Computed values

| Compound | Symmetry | System | experimental value | Method | Remark | Result |
|---|---|---|---|---|---|---|
| alpha-Mg | - | uniaxial [11-20] strain of +0.75% | - | DFT-LDA | - | electronic DOS in a window of about ±0.2 eV centered on the Fermi energy 0.412 states/eV per atom; E(ε) − E(0) -0.153 meV per atom; applied uniaxial stress (σ > 0 for tension) 0.010 GPa |
| alpha2-Ti3Ga | - | uniaxial [11-20] strain of +0.75% | unstrained Ti3Ga (P63/mmc): volume 16.54 Å³/atom (diffraction) | r2SCAN meta-GGA | - | V/N 16.2 Å^3/atom |
| In5ScN6 | #157 | - | - | GFN1-xTB (tight binding) | - | stiffness matrix element C44 18.47 GPa; Poisson's ratio from the Hill-averaged bulk and shear moduli 0.347; v_L (polycrystal) 4.178 km s⁻¹; transverse sound velocity v_t of the polycrystalline aggregate 2.021 km s⁻¹; Debye temperature (elastic) 276.7 K |
| K3NaPb8 | P3m1 | - | - | DFT (PBE) | - | electronic DOS in a window of about ±0.4 eV centered on the Fermi energy 0.428 states/eV per atom |
| Ni3Al4 | #12 | biaxial ε_∥ = +2.4%, (100) plane | - | DFT (PBE) | - | computed energy band gap 0.00 eV |
| Ga2AlN3 | P3m1 | - | - | MACE-MPA-0+D3(BJ) (machine-learned potential) | - | V/N 11.1 Å^3/atom |
| WC-type TaAs | - | biaxial ε_∥ = +3%, (0001) plane | - | DFT (PBE) | - | unit-cell parameter a 3.519 Å; length of lattice vector c 3.407 Å; calculated density 11.63 g/cm^3; mean nearest-neighbour (NN) spacing 2.652 Å; shortest Ta–neighbor distance in the first coordination shell 2.652 Å; longest Ta–neighbour distance in the first coordination sphere 2.652 Å |
| CoCd3O4 | #6 | - | - | DFT (PBEsol) | - | formation enthalpy -0.88 eV atom⁻¹ |
| SrSc2ZrO6 | #155 | - | - | DFT (PBEsol) | - | harmonic average of the effective mass of holes over crystal directions 0.840 mₑ |
| NiHgZn2 | P4/mmm | - | - | DFT (PBE) | - | wavenumber of the lowest-lying optical phonon at the Brillouin zone centre (negative if imaginary) 20.95 cm⁻¹ |
| hcp Cd | - | biaxial ε_∥ = -2%, (0001) plane | - | AM05 | - | electronic DOS in a window of about ±0.2 eV centered on the Fermi energy 0.199 states/eV per atom; ⟨v_F⟩ 14.58 10⁵ m/s |
| LiBiTi2O6 | Pmm2 | - | - | DFT (PBE) | - | V/N 13.8 Å^3/atom |
| Si3C2Ge | #44 | (001)-plane biaxial strain: -3%, cell clamped out of plane | - | r2SCAN meta-GGA | - | electronic DOS in a window of about ±0.2 eV centered on the Fermi energy 0.111 states/eV per atom; average in-plane stress (tensile positive) -12.16 GPa |
| InAl2P3 | #156 | uniaxial [1-100] strain of +1% | - | HSE06@PBE | - | computed minimum direct energy gap 2.489 eV |
| Al2B4N5As | P3m1 | - | - | MACE-MPA-0 (machine-learned potential) | doubtful: it includes the strain energy of another functional's geometry | formation enthalpy -0.65 eV atom⁻¹ |
| TiSnSe2Te2 | #6 | - | - | optB88-vdW | - | V/N 29.1 Å^3/atom |